| Compound | Space group | Case | Functional | Remark | Result | lab value |
|---|---|---|---|---|---|---|
| TiTa3B4 | Cm | (22-1) surface | r2SCAN | - | surface energy γ 3.37 J/m2 | - |
| Ca3Cu3Ga8 | Immm | - | anisotropic Eliashberg theory in r²SCAN | - | anisotropic Eliashberg Tc with the r2SCAN functional (incl. SOC correction, if any) 0.0 K | - |
| (310)-oriented Dy2O6S surface | C2/c | - | r2SCAN | - | surface energy γ 0.77 J/m2 | - |
| CaCu2V2O8 | P-1 | - | r²SCAN+U | - | incompressibility 83 GPa | - |
| defect chalcopyrite HgGa2S4 | I-4 | element: Hg | r²SCAN, harmonic | - | lowest Γ-point optical phonon frequency (r2SCAN, negative if imaginary) 54 cm⁻¹; highest q = 0 phonon frequency from the analytic part of the r2SCAN dynamical matrix 364 cm⁻¹; lowest r2SCAN vibrational frequency among modes that double the unit cell (negative for an imaginary mode) 33 cm⁻¹; frequency of the most unstable phonon mode from r2SCAN (negative, or 0 if all modes are stable) 0 cm⁻¹; highest phonon frequency calculated with r2SCAN 387 cm⁻¹; average phonon frequency (r2SCAN) 208 cm⁻¹ | - |
| O7Sr2Ta2 | C2/m | - | r²SCAN, of the electrons alone, at long wavelengths | - | linear birefringence 0.078; index of refraction (n) 1.758 | - |
| K4Na2O6Te | P2_1/c | - | HSE06 | - | calculated energy gap 4.25 eV | - |
| InMo4O6 | P4/mbm | - | r²SCAN+U | - | volume 13.2 A^3/atom | - |
| Ba3O5Ti | I4/mcm | - | HSE06 | - | calculated energy gap 4.17 eV | - |
| F3MoNa3O3 | R3 | - | HSE06 | - | calculated energy gap 5.59 eV | - |
| CuNb | Cmcm | - | r2SCAN | - | formation energy from the elements 0.06 eV atom⁻¹ | - |
| Mo3Ni2O8 | P6_3mc | - | r²SCAN+U | the magnetic order is undecided | maximum local magnetic moment 1.70 μ_B; saturation magnetization 0.33 T; energy change from FM to the most stable non-FM ordering -1 meV per magnetic atom | ordered moment 1.1 μB (hexagonal, polar honeycomb M2Mo3O8 type, single crystal, for Ni, 2 K, single-crystal neutron diffraction) |
| CoFO4S | P-1 | gap: own, wavelength: 365, period: 100, width: 30, height: 150 | Meep, on r²SCAN+rVV10 | - | WGP ER (λ = 365 nm) 6.6 dB; optical transmission through the wire-grid polarizer (WGP) at 365 nm 71 % | - |
| (111)-oriented Cd2HPd6 surface | Fm-3m | - | r2SCAN | - | work function Φ 4.87 eV | - |
| Ag2HgSe4Si | I-42m | - | r2SCAN | - | crystal density 6.10 g cm⁻³; E_hull (compound itself excluded from the hull) 16 meV/atom; cohesive energy 2.94 eV atom⁻¹ | - |
| (10-14)-oriented B2O6ScSm surface | R-3 | - | r2SCAN | - | surface energy γ 0.88 J/m2 | - |